Simulation summary

We ran r²SCAN+rVV10 on Ag2Be2SnS5 (P21/c) and found that its calculated band gap is 1.54 eV.

When Y3Al5O12 (#6) is calculated with DFT-HSE06, the calculated band gap is 6.75 eV. In the lab, Y3Al5O12 (garnet, Ia-3d) shows a band gap of 6.5 eV (298 K).

We ran GW (G0W0@HSE06) on Cs4Cd5PdS8 (C2) (start: HSE06) and found that its calculated band gap is 3.19 eV.

When FePt2 (#139) is calculated with DFT-r2SCAN, the calculated band gap is 0.00 eV.

When perovskite MgGeO3 (Pnma) is calculated with DD-RSH-CAM with spin-orbit coupling, the calculated band gap is 6.47 eV. As measured, MgGeO3 (Pbca) has an optical gap of 5.68 eV (polycrystal, 295 K, diffuse reflectance).

We ran DFT-HSE06 on Ag2BiXeF11 (C2/c) and found that its calculated band gap is 1.31 eV.

We ran DFT-HSE06 on δ-Gd2Si2O7 (#62) and found that its calculated band gap is 6.87 eV.

We ran DFT-r2SCAN on Mn6Ga2Ge (#12) and found that its calculated band gap is 0.00 eV.

We ran DFT-r2SCAN on MoMnP (#62) and found that its calculated band gap is 0.00 eV.

We ran HSEsol on HgNi3SbO8 (#166) and found that its calculated band gap is 1.45 eV.

We ran r²SCAN+rVV10 on Pd6AuHg9Te2 (#115) and found that its calculated band gap is 0.00 eV.

When Sn2MoO4 (#1) is calculated with r²SCAN+rVV10, the calculated band gap is 0.95 eV.